{"formula": "Ru3PtNi3Ge4", "sg": "P3m1", "xc": "RPBE", "remark": "doubtful: it includes the strain energy of another functional's geometry", "formation energy [eV/atom]": -0.03}
{"formula": "WS2", "case": "two-dimensional (2D) nanosheet, under an in-plane biaxial strain of +1.2%", "xc": "PBEsol", "energy relative to the unstrained cell [meV/atom]": 4.189, "mean in-plane stress, positive in tension [N/m]": 2.144}
{"formula": "rutile ZnF2", "sg": "P42/mnm", "xc": "r2SCAN", "remark": "doubtful", "hole mass (harmonic mean over directions) [m_e]": 3.176}
{"formula": "8H-SiC", "case": "(10-10) biaxial strain, ε = -0.8%", "xc": "EDIP (force field)", "volume [Å³/atom]": 10.3, "measured": "unstrained SiC (8-layer polytype, P63mc): volume 10.34 Å³/atom (diffraction)"}
{"formula": "Ti2SiGe", "sg": "Pmma", "case": "(010) biaxial strain, ε = -1%", "xc": "r2SCAN", "lattice constant a [Å]": 6.313, "lattice constant b [Å]": 3.609, "lattice constant c [Å]": 6.104, "density [g/cm³]": 4.690, "mean distance to the nearest neighbour [Å]": 2.588, "shortest distance from Ge to its first shell of neighbours [Å]": 2.588}
{"formula": "WTaS3Se", "case": "two-dimensional (2D) nanosheet", "xc": "rev-vdW-DF2", "density of states within about 0.2 eV of the Fermi level [states/eV per atom]": 0.489}
{"formula": "YIn2AlN4", "sg": "I4/mmm", "xc": "MACE-MPA-0 (machine-learned potential)", "remark": "without LO-TO splitting", "highest zone-center phonon frequency [cm-1]": 509}
{"formula": "Ti3Al3C5", "sg": "P63/mmc", "case": "under biaxial strain of +2% in the (0001) plane, other dimensions fixed", "xc": "r2SCAN", "density of states within about 0.4 eV of the Fermi level [states/eV per atom]": 0.132, "energy relative to the unstrained cell [meV/atom]": 14.83, "mean in-plane stress, positive in tension [GPa]": 10.81}